| compound | symmetry | case | method | atomic volume [Å^3/atom] | lab value |
|---|---|---|---|---|---|
| CuPt2Zn | No. 119 | - | MS2 | 13.7 | - |
| monoclinic Cu2SiS3 | Cc | +2.4% uniaxial strain along [001] | HSE | 18.0 | - |
| MgPd9Zn2 | No. 164 | - | r²SCAN | 14.7 | - |
| Ti2Te5Se | Pm | - | rVV10 | 27.1 | - |
| C2CrN4Nb4V | No. 8 | +1.5% biaxial strain in the (100) plane | GGA-PBEsol | 10.2 | - |
| MoTa3 | No. 123 | - | EAM (force field) | 17.3 | - |
| Cu2HfP2 | No. 164 | - | GGA-PBEsol | 14.8 | - |
| RuTa5 | No. 65 | +3% uniaxial strain along [100] | HISS | 17.2 | - |
| C3Ti2V | No. 71 | - | rMS-RPBEl | 9.8 | - |
| GaHfIr2 | No. 139 | -2.4% biaxial strain in the (001) plane | HSE | 15.2 | - |
| GeW | No. 198 | - | SevenNet-l3i5 (machine-learned potential) | 15.5 | - |
| PdScSi | No. 194 | - | r²SCAN | 16.5 | - |
| AgBi2CuO4 | No. 12 | - | HSE | 18.0 | - |
| BaLi4Sb4Sr3 | No. 12 | - | r²SCAN | 29.2 | - |
| PdNi2 | Fmmm | - | PET-OMat-S (machine-learned potential) | 12.4 | - |
| α-ThSi2-type LaSi2 | - | - | r²SCAN | 21.8 | - |
| Ca3O4Sr | No. 221 | +1% biaxial strain in the (001) plane | PBEsol+D3(BJ) | 14.3 | - |
| hcp Au | No. 194 | +1% uniaxial strain along [11-20] | GGA-PBEsol | 17.1 | unstrained Au (P63/mmc): volume = 17.77 Å³/atom (diffraction) |
| BaGa4 | I4/mmm | - | MACE-MPA-0 (machine-learned potential) | 23.2 | volume = 22.48 Å³/atom (diffraction) |
| Hf2Sn | No. 65 | -1% biaxial strain in the (100) plane | HSEsol | 20.9 | - |
| Hf2ZrSeTe5 | P3m1 | at 8 GPa | optB88-vdW | 26.0 | - |
| CsNaS2Zn | No. 15 | - | SevenNet-0 (machine-learned potential) | 27.1 | - |
| scheelite-type BaO4W | No. 88 | - | TM | 16.6 | - |
| CsScTe2 | No. 40 | - | SOGGA | 46.7 | - |